Simulation summary

compound & symmetry & case & method & remark & result & measured \\
\hline
Zn2HgO3 & C2/m, monoclinic & - & CAM-B3LYP+SOC & - & calculated band gap 4.96 eV & - \\
Mg2HfZr3In6 & I4mm & - & DFT-r2SCAN & - & volume 22.0 Å³ per atom & - \\
ordered Sn0.75Ge0.25O2 & Cmmm, orthorhombic & - & DFT-r2SCAN & - & lowest optical phonon at the zone centre (negative if imaginary) 125.3 cm⁻¹; mean lattice thermal conductivity at 300 K 29.04 W/(m K); mean lattice thermal conductivity at 300 K with a single isotope of each element 30.27 W/(m K) & - \\
TiPtS3Se & P3m1, trigonal & (0001) plane strained biaxially by +1.6% & r²SCAN+D3(BJ) & - & lowest optical phonon at the zone centre (negative if imaginary) 35.12 cm⁻¹ & - \\
EuMnSbF & Pmmn, orthorhombic & - & PET-OMat-S (machine-learned potential) & doubtful: it relaxed to a cell whose proportions differ from the given one's by over 8% & volume 23.0 Å³ per atom & EuMnSbF (P4/nmm): volume = 21.93 Å³/atom (293 K, diffraction) \\
MgYAu4 & F-43m, cubic & - & PET-OMat-S (machine-learned potential) & - & longitudinal speed of sound in a polycrystal 3.308 km/s; transverse speed of sound in a polycrystal 1.438 km/s; elastic Debye temperature 177.2 K & - \\
Li2LaBiS4 & P2/m, monoclinic & - & PET-MAD-S 1.6+D3(BJ) (machine-learned potential) & - & elastic Debye temperature 277.0 K & - \\
D022 TaNi3 & I4/mmm & - & DFT-r2SCAN & - & lowest optical phonon at the zone centre (negative if imaginary) 164.6 cm⁻¹ & - \\
KMgAuSe2 & P2/c & - & DFT-PBEsol & - & bulk modulus 22 GPa & - \\
Ba10CaLa & I4/mmm, tetragonal & ε_biax = +2% in the (100) plane, all other strains zero & DFT-HSE06 & - & density of states within about 0.4 eV of the Fermi level 1.318 states/eV per atom; energy relative to the unstrained cell 3.374 meV/atom; mean in-plane stress, positive in tension 0.410 GPa & - \\
Sb6O8S & R-3, rhombohedral & - & DFT-r2SCAN & - & hole mass (harmonic mean over directions) 1.165 m_e; shear modulus (Hill average) 17.85 GPa; Young's modulus (Hill average) 45.93 GPa; elastic constant C11 89.43 GPa; elastic constant C12 25.35 GPa; elastic constant C13 12.54 GPa & - \\
LiTlCl2 & Cmcm, orthorhombic & ε_biax = +3% in the (010) plane, all other strains zero & DFT-HSE06 & - & calculated smallest direct gap 4.791 eV & - \\
La2Ir2Ag & Immm, orthorhombic & at the lattice parameters of La2Ir2Cu & DFT-HSE06 & - & density of states within about 0.2 eV of the Fermi level 0.507 states/eV per atom & - \\
Ba4AsBrCl4 & Cm, monoclinic & - & optB86b-vdW & - & mean electron mass 0.50 electron masses & - \\
cadmium germanium nitride (CdGeN2) & R-3m, rhombohedral & - & PET-OMat-S (machine-learned potential) & without LO-TO splitting & top optical phonon 872 cm⁻¹ & - \\
HgPbS2 & Cm, monoclinic & - & DFT-PBEsol & doubtful & mean electron mass 0.68 electron masses & - \\
Cs2Na3LiF6 & C2, monoclinic & - & DFT-HSE06 & - & calculated smallest direct gap 8.121 eV & - \\
MgIn2SnAs4 & I-42m & +0.5% biaxial strain in the (001) plane & DFT-HSE06 & - & volume 28.2 Å³ per atom & - \\
RuPt2Al4 & R-3m & +1% uniaxial strain along [0001] & DFT-PBEsol & without LO-TO splitting & top optical phonon 350 cm⁻¹ & - \\
Hf2CuAs4 & P-4m2, tetragonal & - & DFT (LDA) & - & density of states within about 0.2 eV of the Fermi level 0.216 states/eV per atom & - \\
Mg7ZnGe4 & P-43m & - & WC & - & energy of formation -0.24 eV per atom & - \\
K2SnSeTe & P21/m, monoclinic & - & BLYP & - & hole mass (harmonic mean over directions) 0.457 m_e & - \\
NiAs-type AlAs & P63/mmc & - & DFT-PBEsol & without LO-TO splitting & top optical phonon 389 cm⁻¹ & AlAs (zinc blende, F-43m): highest zone-centre phonon = 363 cm⁻¹ (Raman) \\
Co2MnAl & P4/mmm, tetragonal & - & SevenNet-0 (machine-learned potential) & without LO-TO splitting & top optical phonon 305 cm⁻¹ & - \\